HSE gives a neutral Mg-on-Cr antisite (11-fold site) in MgCr6P4 (P-6m2) (33-atom cell, from the pure elements) (remark: doubtful: it includes the strain energy of another functional's geometry) an E_form of 0.06 eV.
HSE predicts that a neutral K interstitial in K2Mn3S4 (P2/c) (36-atom cell) (remark: not the ground state) has a theoretical largest energy gap near the Fermi level of 2.086 eV, a total magnetization of the cell of 59 μ_B and a largest local spin magnetic moment μ_spin of 4.450 μ_B.
HSE06+D3(BJ) gives I substituting for Se in Ge2S3Se (Cm) (1 in 6) a theoretical largest energy gap near the Fermi level of 1.673 eV, a theoretical E_gap (HOMO-LUMO) of 0.585 eV, a total magnetization of the cell of 1 μ_B and a largest local spin magnetic moment μ_spin of 0.128 μ_B.
HSE gives a film with its surfaces parallel to the (010) planes of TiPt2 (≈8-Å-thick layer) an average DOS within approximately ±0.2 eV of the Fermi level of 0.759 states/eV per atom.
r2SCAN+D3(BJ) gives Sb2Se3 (P2_1/c, #14) a theoretical minimum direct band gap of 1.257 eV. Experiment gives Sb2Se3 (orthorhombic, Pnma) a smallest direct gap of 1.17 eV (298 K).
sX-LDA predicts that ordered BaInAs0.5P0.5 (Pmn2_1, #31) has a theoretical energy band gap of 0.00 eV.
GGA-PBEsol predicts that Co4Ni3Pt3 (Cmmm, #65) (remark: doubtful: it relaxed to a cell whose proportions differ from the given one's by over 8%) has a mean atomic volume of 11.9 Å³/atom.
PET-MAD-S 1.6 (machine-learned potential) predicts that the point defect Sn(In) (12-fold site) in Ag7Cu2In3 (Pm, #6) (site fraction 1/9) has a substitution energy E_sub of 0.29 eV.
GGA-PBEsol gives RbNaTeBr6 (P312, #149) a mean high-frequency relative permittivity of 3.377, a n_avg (long-wavelength limit, mean over directions) of 1.838 and an optical birefringence (extraordinary minus ordinary) of -0.091.
DFT-LDA predicts that a (001)-oriented ordered Ga0.2Al0.8N surface (Immm, #71) (7.2 Å thin film) has an E_vac − E_CBM of 4.09 eV.
GGA-PBEsol predicts that the (101) surface of Zr2Ge (I4/mcm) (6.2 Å film) has an electron work function of 3.39 eV.
GGA-PBEsol gives Y6Bi3TeSe2 (C2/m, #12) a mean atomic volume of 27.5 Å³/atom.
GGA-PBEsol gives the point defect Ge(In) (site 1 of 2) in TaPt12In3 (P4/mmm, #123) (site fraction 1/6) a substitution energy E_sub of 0.38 eV.
GGA-PBEsol predicts that Y2LuScO6 (P2_1/c, #14) has an incompressibility of 168 GPa.
GGA-PBEsol predicts that the point defect P(Se) (site 2 of 6) in a sheet of ScBi2SbSe6 (site fraction 1/24) has a theoretical largest energy gap near the Fermi level of 0.840 eV and a theoretical E_gap (HOMO-LUMO) of 0.000 eV.
MS-PBEl predicts that a (101)-oriented Ca4InSb surface (P4/mmm, #123) (17.2 Å thin film) has an average DOS within approximately ±0.2 eV of the Fermi level of 0.254 states/eV per atom.
OFR2 predicts that Hf9BiSi5 (Cmmm, #65) (close dopant pair) (remark: doubtful: it includes the strain energy of another functional's geometry) has a pair interaction energy (negative = attractive) of 0.117 eV.
r²SCAN gives the point defect Hf(Sc) in ScRuNiZn (F-43m, #216) (site fraction 1/8) a substitution energy E_sub of -0.52 eV.
DFT-LDA predicts that a (010)-oriented In2Sn5 surface (Immm, #71) (11.2 Å thin film) (remark: doubtful) has an average DOS within approximately ±0.2 eV of the Fermi level of 0.513 states/eV per atom.
r2SCAN+SOC predicts that the neutral point defect Bi(Te) (site 2 of 2) in Ag5BiTe6 (C2/m, #12) (36-atom simulation cell, with respect to the elemental phases) (remark: doubtful: it includes the strain energy of another functional's geometry) has an E_form of 0.31 eV.
r²SCAN gives IrCo2Ni2Al5 (P4mm, #99) an average DOS within approximately ±0.2 eV of the Fermi level of 0.301 states/eV per atom, a DOS spin polarization near E_F of 22.75 % and a largest local spin magnetic moment μ_spin of 0.829 μ_B.
GGA-PBEsol predicts that Li2EuGeS4 (I-42m) has a theoretical energy band gap of 0.00 eV. As measured, Li2EuGeS4 (I-42m) has a band gap of 2.54 eV.
HSEsol gives LaYGa2 (I4/mmm, #139) a theoretical energy band gap of 0.00 eV.
r²SCAN gives Ca3PClIBr (Pmmm, #47) a Debye temperature Θ_D from the average sound velocity of 303.6 K.